## half-Heusler TiPdSn in F-43m
DFT-PBEsol results
remark: without LO-TO splitting
highest-frequency Γ mode without LO–TO splitting: 221 cm^-1

## 3C-AlN
DFT (LDA) results
K_0: 211 GPa
experiment: AlN (wurtzite, P63mc): bulk modulus 208 GPa (powder, high-pressure XRD)

## NaNbO3 in R3c
DFT-PBEsol results
theoretical E_gap: 2.69 eV
experiment: NaNbO3 (Pbcm): band gap 3.4 eV (approximate typical value)

## hexagonal La2O2S in P-3m1, +3% biaxial strain in the (0001) plane
DFT-PBEsol results
frequency of the lowest Γ-point optical mode (negative values denote imaginary frequencies): 102.4 cm^-1
lattice thermal conductivity at 300 K, averaged over x, y and z: 7.033 W/(m K)
basal-plane (⊥ c) lattice thermal conductivity at T = 300 K: 7.165 W/(m K)
c-axis lattice thermal conductivity at 300 K: 6.769 W/(m K)
average lattice thermal conductivity of the isotopically pure crystal at 300 K: 7.041 W/(m K)
experiment: unstrained La2O2S (hexagonal, P-3m1): thermal conductivity 0.05 W/(cm K) (single crystal)

## AlPO4 in I-4, at 12 GPa
PET-MAD-S 1.6 (machine-learned potential) results
lattice thermal conductivity at 300 K, averaged over x, y and z: 15.68 W/(m K)
basal-plane (⊥ c) lattice thermal conductivity at T = 300 K: 14.23 W/(m K)
c-axis lattice thermal conductivity at 300 K: 18.58 W/(m K)
average lattice thermal conductivity of the isotopically pure crystal at 300 K: 15.70 W/(m K)

## CsCl-type LuHg
DFT-PBEsol results
elastic modulus C44: 46.72 GPa
ν_VRH: 0.321
longitudinal sound velocity v_l (polycrystalline): 3.063 km s⁻¹
shear sound speed (polycrystalline): 1.574 km s⁻¹
elastic-constant Debye temperature T_D: 184.0 K

## NbMo in Cmme
DFT-PBEsol results
remark: without LO-TO splitting
highest-frequency Γ mode without LO–TO splitting: 253 cm^-1

## CsO3Br in R3m
MACE-MPA-0 (machine-learned potential) results
atomic volume: 22.4 Å³/atom

## NbSb2 in C2/m
PET-OMAD-S (machine-learned potential) results
atomic volume: 22.2 Å³/atom
experiment: volume 22.35 Å³/atom (diffraction)

## BGa2AlN4 in P-42m
PBE+SOC results
electron effective mass: 0.29 m0

## Al2GaN3 in I4/mmm
DFT (r2SCAN) results
mass density: 5.309 g cm⁻³
⟨d_NN⟩: 2.021 Å
cell parameter a: 2.901 Å
unit-cell parameter c: 12.32 Å
average nearest-neighbor distance at the 6-coordinate Al site: 2.046 Å

## KLaTe2 in R-3m
LAK results
electron effective mass: 0.59 m0

## GaB2N2P in I-4m2
DFT-PBE results
remark: doubtful
electron effective mass: 0.51 m0

## HgZn2SeTe2 in I-4m2
Stillinger-Weber (force field) results
G_VRH: 20.65 GPa
E_VRH: 55.18 GPa
elastic modulus C11: 76.31 GPa
elastic modulus C12: 39.38 GPa
elastic modulus C13: 48.34 GPa
elastic modulus C33: 82.56 GPa

## body-centered cubic V
DFT-PBEsol results
average DOS within approximately ±0.4 eV of the Fermi level: 1.573 states/eV per atom

## ordered Ga0.5Al0.5N in R3m, at 3 GPa
HSE06@PBE results
theoretical smallest direct gap: 4.156 eV